First-principles data

r²SCAN gives SrOsO2N [Ima2] a total magnetic moment per atom of 0.0 μB/atom. r²SCAN gives hexagonal RhIrB2 [P-6m2] an E_compound − E_competing phases of 96 meV atom⁻¹ and a total DOS at the Fermi energy of 0.43 per eV per atom. r²SCAN predicts that LiCu3ZrSe4 [P-43m] has a formation energy of -0.8 eV/atom. the learned potential PET-OMat (at r2SCAN's structures) predicts that orthorhombic LiSmSn2 [Cmcm] has a formation energy calculated with a machine-learned force field (MLFF) of -0.548 eV/atom, an E − E(mixture or other trial) by ML potential of 55 meV atom⁻¹ and a residual pressure from a machine-learned potential at the DFT-optimized cell of 0.5 GPa. r2SCAN+rVV10 predicts that cubic perovskite RbVF3 has a cell volume per atom of 14 Å3/atom. In experiments on RbVF3 (Pm-3m), the volume is 14.63 Å³/atom (diffraction). GGA-PBE predicts that tetragonal BaF2 [P4/nmm] has a formation energy of -3.8 eV/atom. When BaF2 (Fm-3m) is measured, the formation enthalpy is -1209 kJ/mol (298 K). HSE predicts that trigonal IrSBr [P-3] has a calculated electronic band gap of 2.1 eV. r²SCAN gives KMoS2 [P2/c] a density of 3.86 g/cc and an E_coh per atom of 4.11 eV/atom. GGA-PBE gives rhombohedral LaZr6S8 [R-3] a formation energy of -1.4 eV/atom. HSE gives orthorhombic LiSi2N3 [Pna21] a calculated electronic band gap of 6.3 eV. Measurements on LiSi2N3 (Cmc21) find an optical gap of 6.4 eV (the energy of exciton creation, at an unstated temperature, by diffuse reflectance). r²SCAN predicts that tetragonal Hf2ZrNi9 [P4/mmm] has a formation energy of -0.4 eV/atom. r²SCAN predicts that Mn2TiTaO6 [R3] has a cell volume per atom of 11 Å3/atom.